Calculated properties

PtCoGeSi (P21) | PET-OMat-S (machine-learned potential) | lowest zone-center optical phonon frequency (negative if imaginary) 67.28 cm⁻¹
Cl1 Cs1 (F-43m) | DFT (PBEsol) | calculated E_g^dir 4.777 eV; vs experiment: Cl1 Cs1 (Pm-3m): band gap 8.3 eV
alpha-Li3N, under biaxial strain of +1% in the (0001) plane, other dimensions fixed | DFT (PBEsol) (remark: without LO-TO splitting) | highest phonon wavenumber at q = 0 (without LO–TO splitting) 688 cm⁻¹
Cu2 La1 Si2 (I4/mmm) | DFT (PBE) | DOS near E_F (about ±0.2 eV) 0.286 states/eV per atom
L10 NiFe (P4/mmm), -1.5% uniaxial strain along [001] | EAM (force field) | total energy per atom referenced to zero strain 0.729 meV/atom | uniaxial stress (tension positive) -1.427 GPa
Cd3 Ge1 In2 O8 (Cm) | DFT-LDA | smallest first-neighbour distance of oxygen 1.759 angstrom | longest O bond length in the first coordination shell 2.220 angstrom
Ni2Ag3Cu2Ga (Pmmm), at 12 GPa | r2SCAN meta-GGA | density of states at the Fermi energy 0.252 states/eV per atom
Cl1 N1 Na4 (P-6m2) | DFT-LDA | calculated band gap 0.0 eV
Lu1 Mg6 Sc1 (P-6m2) | DFT (PBEsol) | cell length a 6.469 angstrom | cell length c 5.095 angstrom | crystal density 3.289 g/cm^3 | ⟨d_NN⟩ 3.157 angstrom
Ca1 Mn1 Si1 (P4/nmm), [001] axis strained by +1.5%, remaining dimensions unchanged | r2SCAN meta-GGA | DOS near E_F (about ±0.2 eV) 0.635 states/eV per atom | spin polarization near E_F -42.58 % | largest atomic spin magnetic moment 2.614 μ_B; vs experiment: unstrained Ca1 Mn1 Si1 (P4/nmm): ordered moment 3.27 μB (powder, for Mn, neutron diffraction)
2H-MoSe2, at 1 gigapascals | DFT-LDA | C33 69.97 GPa | C44 24.00 GPa; vs experiment: MoSe2 (P63/mmc) at ambient pressure: C33 54.9 GPa (femtosecond pump-probe), C44 17.75 GPa (Raman spectroscopy)
Bi2 Ni3 Sn2 (Cm), at 9 gigapascals | DFT (PBE) | DOS near E_F (about ±0.2 eV) 0.395 states/eV per atom